Formula & Symmetry & Case & Functional & Remark & Result & observed \\
\hline
NbRuCo3Cu3 & P-4m2, tetragonal & - & BLYP & - & magnetic moment per atom 0.45 μ_B/atom & - \\
cubic perovskite PbSnO3 & Pm-3m, cubic & - & LDA (VWN) & doubtful & harmonic mean of the directional hole effective masses 1.355 m₀ & - \\
Ta2NbMoC4 & C2/m, monoclinic & - & DFT (PBEsol) & - & shortest bond length from Mo to its first coordination sphere 2.210 Å; longest Mo bond length in the first coordination shell 2.221 Å & - \\
GeSi3 & P3m1 & -3% biaxial strain in the (0001) plane & DFT (PBE) & doubtful: the gap is so narrow that the bands may be inverted & conduction-band effective mass 0.25 m₀ & - \\
Ta2NbW2C5 & C2/m, monoclinic & +1.5% uniaxial deformation along [001] & PET-OMAD-S (machine-learned potential) & - & elastic strain energy 1.743 meV/atom; uniaxial stress (tension positive) 3.609 GPa & - \\
Fe3PtNi8 & Pmmm, orthorhombic & biaxially strained by +1.5% in the (001) plane & DFT (PBEsol) & - & lattice parameter a 3.596 Å; unit cell dimension b 3.598 Å; c-axis length 10.37 Å; density 10.30 g cm⁻³; mean nearest-neighbour distance 2.472 Å; shortest bond length from Pt to its first coordination sphere 2.543 Å & - \\
W3MoN4 & Pmm2 & +1.6% biaxial strain in the (100) plane & WC & - & DOS within ~0.2 eV of E_F 0.529 states/eV per atom & - \\
LaScBr4Cl2 & Pm, monoclinic & -0.75% uniaxial deformation along [001] & SCAN & doubtful: the cell may not be fully relaxed & theoretical E_g^dir 2.782 eV & - \\
Co4HfTaGe4 & Cmmm, orthorhombic & - & MACE-MPA-0 (machine-learned potential) & - & formation enthalpy -0.24 eV/atom & - \\
ZrWN2 & R-3m, rhombohedral & - & DFT (PBE) & - & density 11.34 g cm⁻³; mean nearest-neighbour distance 2.216 Å; lattice parameter a 3.186 Å; c-axis length 15.14 Å; average distance from the Zr site to its 6 nearest neighbors 2.261 Å & - \\
cubic PbHfO3 & Pm-3m, cubic & starting from the Pm-3m structure & DFT (PBE) & - & average volume per atom 14.3 Å³ per atom & PbHfO3 (Pbam): volume = 14.10 Å³/atom (100 K, diffraction) \\
CrBr3 & - & nanosheet & DFT-LDA & - & conduction band minimum below the vacuum level 5.08 eV & - \\
WNbO4 & Cmmm, orthorhombic & -1.5% uniaxial deformation along [010] & DFT (PBEsol) & - & DOS within ~0.2 eV of E_F 0.477 states/eV per atom; elastic strain energy 4.443 meV/atom; uniaxial stress (tension positive) -8.139 GPa & - \\
sphalerite (ZnS) & - & biaxially strained by +2% in the (001) plane & DFT-LDA & - & average volume per atom 18.9 Å³ per atom & unstrained ZnS (F-43m): volume = 19.09 Å³/atom (diffraction) \\
NaAlCrO4 & P2_13, cubic & - & r2SCAN meta-GGA & - & maximum local spin moment 1.840 μB & - \\
TaNbAs2P2 & Cm & - & optB86b-vdW & - & theoretical bandgap energy 0.00 eV & - \\
WC-type NbN & - & external pressure of 10 GPa & DFT-LDA & - & DOS within ~0.2 eV of E_F 0.122 states/eV per atom & - \\
γ-Fe & - & - & revPBE & not the ground state & average volume per atom 11.0 Å³ per atom & volume = 11.58 Å³/atom (diffraction) \\
Ni3SnBi & P-6m2, hexagonal & - & MACE-MPA-0 (machine-learned potential) & - & isotropic shear modulus μ (Hill approximation) 42.58 GPa; Hill-averaged Young's modulus 112.7 GPa; stiffness matrix element C11 168.2 GPa; stiffness matrix element C12 98.54 GPa; stiffness matrix element C13 54.13 GPa; stiffness matrix element C33 207.5 GPa & - \\
PtPd2NiSi2 & P-4m2, tetragonal & biaxially strained by +1.5% in the (100) plane & DFT (PBE) & - & DOS within ~0.2 eV of E_F 0.541 states/eV per atom & - \\
AlBN2 & P3m1 & -1.2% biaxial strain in the (0001) plane & PW91 & - & one-third of the trace of the high-frequency dielectric tensor 4.885 & - \\
Ba2HfO4 & I4/mmm, tetragonal & -1% uniaxial deformation along [001] & GLLB-SC & - & theoretical bandgap energy 6.28 eV & - \\
Ca3Hf3Si2C2 & P-4m2, tetragonal & - & WC & doubtful: it includes the strain energy of another functional's geometry & formation enthalpy -0.22 eV/atom & - \\
MnFe2Ni3 & Pmmm, orthorhombic & biaxially strained by +1.5% in the (100) plane & PET-OMat-S (machine-learned potential) & - & elastic strain energy 5.283 meV/atom; average in-plane stress (tensile positive) 4.810 GPa & - \\